DFT results

1. Sc6IrO12 (R-3): HSE computed lowest direct bandgap 2.13 eV, computed band gap with SOC 1.93 eV
2. TbCuO2 (R-3m): HSE (remark: 4f levels left out) computed lowest direct bandgap 3.96 eV
3. AlSe (P63/mmc): HSE06+D3 computed lowest direct bandgap 3.05 eV, computed band gap with SOC 1.60 eV, density 3.68 g cm⁻³, E_hull (compound itself excluded from the hull) 40 meV per atom
4. perovskite SrGeO3: HSE computed lowest direct bandgap 2.80 eV, density 6.32 g cm⁻³, E_hull (compound itself excluded from the hull) 123 meV per atom; vs experimental value: smallest direct gap 3.5 eV (cubic perovskite); SrGeO3 (triclinic, P-1): density 4.47 g/cm³ (direct density measurement)
5. LaO(O2) (Cmcm): HSE computed lowest direct bandgap 1.49 eV, density 5.75 g cm⁻³, E_hull (compound itself excluded from the hull) 148 meV per atom
6. Gd4Ga2O9 (P21/c): HSE computed lowest direct bandgap 5.23 eV, computed band gap with SOC 5.21 eV
7. InWO4 (Cmmm): HSE computed lowest direct bandgap 2.12 eV, density 8.35 g cm⁻³, E_hull (compound itself excluded from the hull) 66 meV per atom
8. Sc2TeS2 (Immm): HSE computed lowest direct bandgap 2.19 eV, computed band gap with SOC 1.56 eV, density 3.72 g cm⁻³, E_hull (compound itself excluded from the hull) 26 meV per atom
9. Rb8Ta6O19 (R-3): HSE computed lowest direct bandgap 4.57 eV, computed band gap with SOC 4.56 eV
10. PtICl (P-1): r²SCAN computed lowest direct bandgap 1.65 eV
11. Ca3TeO6 (P21/c): HSE computed lowest direct bandgap 5.82 eV, density 4.40 g cm⁻³, E_hull (compound itself excluded from the hull) 16 meV per atom
12. HgZnS2 (R3m): HSE06+D3 computed lowest direct bandgap 1.49 eV, density 6.25 g cm⁻³, E_hull (compound itself excluded from the hull) 36 meV per atom
13. K2SnTe3 (Cmce): HSE computed lowest direct bandgap 1.76 eV, computed band gap with SOC 1.58 eV, density 4.30 g cm⁻³, E_hull (compound itself excluded from the hull) -2 meV per atom
14. AgCNO (Cmcm): HSE computed lowest direct bandgap 3.46 eV, computed band gap with SOC 3.18 eV; vs experimental value: optical gap 4.0 eV (optical)
15. Cu12IrO4(PO4)3 (P1): HSE computed lowest direct bandgap 0.26 eV
16. BaEr2Te4 (Pnma): HSE (remark: 4f levels left out) computed lowest direct bandgap 1.35 eV, computed band gap with SOC 1.12 eV
17. K2CuAsSe4 (Fddd): HSE computed lowest direct bandgap 1.45 eV, computed band gap with SOC 1.36 eV
18. InSbSe (Pm): HSE computed lowest direct bandgap 1.61 eV
19. YAlTeO6 (P-31c): HSE computed lowest direct bandgap 5.76 eV, computed band gap with SOC 5.64 eV
20. AgAsO3 (C2/c): HSE computed lowest direct bandgap 2.51 eV
21. CuAlTe2 (I-42d): HSE computed lowest direct bandgap 2.22 eV, computed band gap with SOC 2.02 eV, density 5.19 g cm⁻³, E_hull (compound itself excluded from the hull) -71 meV per atom; vs experimental value: band gap 2.06 eV, band gap 2.06 eV (approximate), density 5.47 g/cm³ (chalcopyrite, 298 K)
22. Ba2CdAs2 (Cmc21): HSE computed lowest direct bandgap 1.02 eV, computed band gap with SOC 0.97 eV
23. Ba2AuBi (Fm-3m): r²SCAN computed lowest direct bandgap 1.10 eV
24. LaSb3O9 (Cmcm): HSE computed lowest direct bandgap 3.51 eV